| formula | symmetry | case | lab value | theory | remark | result |
|---|---|---|---|---|---|---|
| monoclinic niobium diphosphide | C2/m, monoclinic | - | density = 5.392 g/cm³ (X-ray) | DFT (r2SCAN) | - | density ρ 5.33 g cm⁻³; E_hull (compound itself excluded from the hull) -26 meV per atom; cohesion energy 5.17 eV atom⁻¹; Fermi-level density of states 0.04 per eV per atom |
| A15 Ti3Hg | - | - | - | r2SCAN+rVV10 | - | E_form -0.16 eV atom⁻¹ |
| Ni3GaTe2 | P63/mmc | - | - | DFT (r2SCAN) | - | E_form -0.31 eV atom⁻¹ |
| trigonal Cs1 Hf2 N3 | P-3m1, trigonal | - | - | DFT (r2SCAN) | - | V/N 15.3 A^3/atom |
| Si: silicon with 1 B added and 3 Si removed, in charge state −1, structure 33c2a7 | - | - | - | DFT (r2SCAN) | - | energy change from the start -2.57 eV |
| solid solution of 10 mol% SnSe in SnS, Tl-doped at a level of 10^18.55 cm⁻³, grown under hydrogen (10^−1.5 bar, 400 °C, anion share 1) and thermally annealed at 400 °C | - | - | - | Our DFT code (r2SCAN) | hydrogen from H2 or its compound with the anion, whichever gives it the lower chemical potential | log10 of the hole concentration in cm⁻³ 19.79; decimal logarithm of the compensation charge density in cm⁻³ 12.64; solid solubility as log10(atoms/cm³) 20.21; dopant chemical potential relative to saturation -0.316 eV |
| Si with 2×10¹³ cm⁻³ Al at +0.4% strain | - | - | - | effective-mass theory with HSE06 parameters and dopant level | - | EB 42.6 meV |
| tetragonal Hf1 Mg2 Pd2 | I4/mmm, tetragonal | - | - | DFT (r2SCAN) | - | magnetic moment 0.00 μB/atom |
| CoSi2 on Si, type A, 1/3 P in plane 0, doped to 2.5 × 10²⁰ cm⁻³ | - | - | - | VASP (PBE) | - | electron injection barrier 0.350 eV; depth of the Fermi level in the slab's own bands 0.00 eV; log₁₀ of the contact resistivity for p-type doping -8.84 Ω cm² |
| TlGaCl4 | I-42m | - | - | r2SCAN+rVV10 | - | electron effective mass m* 2.89 m_e |
| Ba3AsO | Pnma | - | - | r2SCAN+rVV10 | - | density ρ 5.67 g cm⁻³; cohesion energy 4.26 eV atom⁻¹; Fermi-level density of states 0.707 per eV per atom |
| tetragonal F6 Hg4 S1 | P42/nmc, tetragonal | - | - | DFT (r2SCAN) | - | magnetic moment 0.00 μB/atom |
| crystal of SnSe grown at anion share 1 and a temperature of 340 °C, with sodium doping of 10^18 per cm³ | - | - | - | VASP (PBEsol with hybrid band edges) | - | log10 of the hole concentration in cm⁻³ 18.35; dopant chemical potential relative to saturation -0.351 eV |
| trigonal Au9 Mg1 | P-3m1, trigonal | - | - | DFT (r2SCAN) | - | density ρ 17.09 g cm⁻³; E_hull (compound itself excluded from the hull) 12 meV per atom; cohesion energy 3.41 eV atom⁻¹; Fermi-level density of states 0.27 per eV per atom |
| 1500 °C-grown diamond (C) B-doped to 10^19.3 cm⁻³ | - | - | - | HSE (25% exact exchange, 33% in cubic BN) defect energies in mass action | - | log10 of the hole concentration in cm⁻³ 17.57; solid solubility as log10(atoms/cm³) 19.45; dopant chemical potential relative to saturation -0.0957 eV |
| solid solution of 30 mol% InSe in GaSe, Cd-doped at a level of 10^16.3 cm⁻³, after growth at 575 °C with anion share 1 | - | - | - | Our DFT code (r2SCAN) | an upper limit | decimal logarithm of the compensation charge density in cm⁻³ 12 |
| fluorine-functionalized (111) Si face of cubic (3C) SiC at a strain of −1% | - | - | - | VASP (PBE) | - | grafting energy E_graft -1.13 eV per site; ionization energy I 8.39 eV; surface electron affinity 7.11 eV |
| B2 RuGa | Pm-3m | - | formation enthalpy = -70.8 kJ/mol (powder, high-temperature direct synthesis calorimetry) | DFT (r2SCAN) | - | E_form -0.33 eV atom⁻¹ |
| tetragonal P2 Ru2 Y1(0 0 1) surface | I4/mmm, tetragonal | - | - | RPBE | - | RPBE E_ads(N2, molecular) -0.44 eV |
| monoclinic Br6 Lu1 Rb3 | P21/c, monoclinic | - | - | r2SCAN+rVV10 | - | V/N 37.2 A^3/atom |
| triclinic Cu1 Pt6 S14 | P-1, triclinic | - | - | DFT (r2SCAN) | - | density ρ 6.68 g cm⁻³; E_hull (compound itself excluded from the hull) 62 meV per atom; cohesion energy 4.13 eV atom⁻¹ |
| orthorhombic Cs1 H6 Li2 N3 | Cmcm, orthorhombic | - | volume = 11.04 Å³/atom (diffraction) | r2SCAN+rVV10 | - | V/N 10.6 A^3/atom |
| cubic Pd7 Sb1 | Fm-3m, cubic | - | - | DFT (r2SCAN) | - | density ρ 11.59 g cm⁻³; E_hull (compound itself excluded from the hull) 11 meV per atom; cohesion energy 4.14 eV atom⁻¹; Fermi-level density of states 1.22 per eV per atom |
| LaPtCuSn2 | P4/nmm | (101) surface | - | DFT (r2SCAN) | - | C adsorption energy (r2SCAN) 3.02 eV; energy of adsorption of CH3 (r²SCAN meta-GGA) 0.50 eV; E_ads(C) − E_ads(CH3) (r²SCAN) 2.52 eV |